* In2GaAs3 (space group Imm2), cell parameters taken from In2GaSb3: r2SCAN meta-GGA (remark: without LO-TO splitting) highest zone-center phonon 176 cm⁻¹
* SnSiO4 (space group Cmmm), +1.6% biaxial strain parallel to (100): DFT (PBE) (remark: without LO-TO splitting) highest zone-center phonon 776 cm⁻¹
* Th2Al (space group I4/mcm): SevenNet-0 (machine-learned potential) (remark: without LO-TO splitting) highest zone-center phonon 314 cm⁻¹
* SrInGe (space group Pnma): MACE-MPA-0 (machine-learned potential) (remark: without LO-TO splitting) highest zone-center phonon 136 cm⁻¹
* CaPd2 (space group Fd-3m), on the lattice of BaPd2: DFT (PBEsol) (remark: without LO-TO splitting) highest zone-center phonon 183 cm⁻¹
* InGaO3 (space group R3c), -0.8% biaxial strain parallel to (0001): PET-MAD-S 1.6 (machine-learned potential) (remark: without LO-TO splitting) highest zone-center phonon 668 cm⁻¹
* cubic BaCl2 (space group Fm-3m): DFT-LDA (remark: without LO-TO splitting) highest zone-center phonon 175 cm⁻¹
* lithium tetraiodoaluminate (space group P-4m2): PBE+D3 (remark: doubtful: it relaxed to a cell whose proportions differ from the given one's by over 8%; without LO-TO splitting) highest zone-center phonon 295 cm⁻¹
* rock-salt SrTe (space group Fm-3m), +1.6% biaxial strain in the (001) plane: DFT-LDA (remark: without LO-TO splitting) highest zone-center phonon 131 cm⁻¹
* LaCuOS (space group P4/nmm), +1% biaxial strain in the (001) plane: DFT (PBEsol) (remark: without LO-TO splitting) highest zone-center phonon 456 cm⁻¹
* Al3P2As (space group P3m1): MACE-MPA-0+D3(BJ) (machine-learned potential) (remark: without LO-TO splitting) highest zone-center phonon 444 cm⁻¹
* Zn2SeTe (space group P3m1), +3% biaxial strain parallel to (0001): PBE+U (remark: without LO-TO splitting) highest zone-center phonon 195 cm⁻¹
* SiGe (space group R-3m), -1.5% biaxial strain in the (11-20) plane: DFT-LDA (remark: without LO-TO splitting) highest zone-center phonon 496 cm⁻¹; vs measured: Si0.5Ge0.5 (diamond-type random alloy, Fd-3m): highest zone-centre phonon = 490 cm⁻¹ (film, 300 K, Raman scattering)
* Zr2Fe (space group I4/mcm), +0.5% uniaxial strain along [100]: DFT (PBEsol) (remark: without LO-TO splitting) highest zone-center phonon 254 cm⁻¹
* In2ClBr (space group P4/mmm): PET-MAD-S 1.6 (machine-learned potential) (remark: without LO-TO splitting) highest zone-center phonon 129 cm⁻¹
* TiNb2TaC4 (space group P2/m), +3.6% [010] uniaxial strain: DFT (PBEsol) (remark: without LO-TO splitting) highest zone-center phonon 719 cm⁻¹